DFT results

| Formula | Symmetry | System | Functional | Remark | Result | lab value |
|---|---|---|---|---|---|---|
| AgAl | Pmmn | +1.2% biaxial strain in the (010) plane | DFT-PBE | - | average volume per atom 17.0 Å³/atom | unstrained AgAl (R-3m): volume 17.18 Å³/atom (diffraction) |
| SiGe$_2$N$_4$ | I$\bar{4}$2d, tetragonal | (001) biaxial strain, ε = -1.5% | WC | - | E$_{strain}$ 3.694 meV atom⁻¹; mean in-plane stress (negative in compression) -3.561 GPa | - |
| Ca3Mn2O8 | R-3m | - | DFT-r2SCAN | - | average volume per atom 12.4 Å³/atom | - |
| WReO$_6$ | - | two-dimensional crystal, strained +1.2% along both in-plane axes | DFT-PBE | doubtful | average DOS within approximately ±0.2 eV of the Fermi level 0.258 states/eV per atom | - |
| AgCrSe2 | R3m | spins alternating (0001) planes | HSE03 | - | magnetic moment per atom 0.00 μB/atom | AgCrSe2 (hexagonal delafossite-type, polar R3m): saturation moment per atom 0.7 μB (single crystal, in a saturating field, pulsed-field magnetization) |
| ZrSi$_2$O$_6$ | C222, orthorhombic | (001) biaxial strain, ε = +2.4% | DFT-r2SCAN | doubtful | harmonic mean of the directional hole effective masses 1.993 mₑ | - |
| Sc$_2$InAlN$_4$ | P2/m, monoclinic | - | DFT-PBE | without LO-TO splitting | highest optical phonon frequency at Γ 661 cm⁻¹ | - |
| RbSrLaWO$_6$ | F$\bar{4}$3m, cubic | - | HSE06@PBE | - | calculated lowest direct bandgap 4.278 eV | - |
| Cd$_5$HgSe$_6$ | Cm, monoclinic | uniaxial strain ∥ [100]: -1.2% | DFT-PBEsol | - | longest center-to-vertex distance in the Se coordination polyhedron 2.657 angstrom; average strain perpendicular to the loading direction 0.440 % | - |
| Cd$_2$B$_2$O$_5$ | P$\bar{1}$, triclinic | - | HSE06@PBE | - | calculated band gap E$_g$ 4.11 eV | - |
| WS$_2$ | - | two-dimensional crystal | DFT-PBEsol | without LO-TO splitting | highest optical phonon frequency at Γ 438 cm⁻¹ | - |
| cubic CdTe | - | (001) biaxial strain, ε = -2% | PBE0 | - | calculated band gap E$_g$ 2.05 eV | unstrained CdTe (zinc blende, F-43m): band gap 1.47 eV (298 K) |